IrCo2Ga3 (P4/mmm)
functional: r2SCAN
remark: doubtful
atomic volume: 12 Å3/atom

γ-titanium monoaluminide (P4/mmm, No. 123), at 1.5 GPa
functional: CHGNet 0.3.0 (machine-learned potential)
atomic volume: 16 Å3/atom

MgZnO2 (Cm), at 6 GPa
functional: r2SCAN
atomic volume: 11 Å3/atom

delta-molybdenum mononitride (P63mc, No. 186), +0.75% uniaxial strain along [0001]
functional: PET-MAD-S 1.6 (machine-learned potential)
atomic volume: 10 Å3/atom
measured: unstrained MoN (P63mc): volume = 10.01 Å³/atom (diffraction)

TaCu5 (R-3c, No. 167)
functional: LDA
atomic volume: 12 Å3/atom

ordered In0.5Sc0.5N (P3m1, No. 156), +2% uniaxial strain along [1-100]
functional: MACE-MPA-0+D3(BJ) (machine-learned potential)
atomic volume: 15 Å3/atom

RuCoNi2Si8 (P2/m, No. 10), at 5 GPa
functional: PBE
atomic volume: 13 Å3/atom

ordered Sn0.5Ge0.5 (Imm2, No. 44)
functional: r2SCAN
atomic volume: 29 Å3/atom

vanadium(IV) sulfide (P-3m1, No. 164)
functional: r2SCAN+rVV10
atomic volume: 17 Å3/atom

HfSnS2Se2 (P3m1, No. 156), -1.5% uniaxial strain along [11-20]
functional: r2SCAN+D3(BJ)
atomic volume: 24 Å3/atom

LiCu4PAs2 (P4/mmm), at 4 GPa
functional: PBEsol
atomic volume: 18 Å3/atom

CsInHf2Se6 (Amm2), at 4 GPa
functional: PBEsol
atomic volume: 27 Å3/atom

AlCu (P4/nmm, No. 129)
functional: PET-OMat-S (machine-learned potential)
atomic volume: 14 Å3/atom
measured: AlCu (C2/m): volume = 14.03 Å³/atom (diffraction)

Hf3Zn (Pmm2, No. 25)
functional: PBEsol
atomic volume: 20 Å3/atom

MnPbSTe (R3m, No. 160)
functional: MACE-MPA-0 (machine-learned potential)
remark: not the ground state; doubtful: it relaxed to a cell whose proportions differ from the given one's by over 8%
atomic volume: 34 Å3/atom

TiMoS4 (P-6m2), -0.5% uniaxial strain along [1-100]
functional: GFN1-xTB (tight binding)
remark: doubtful: it relaxed to a cell whose proportions differ from the given one's by over 8%
atomic volume: 18 Å3/atom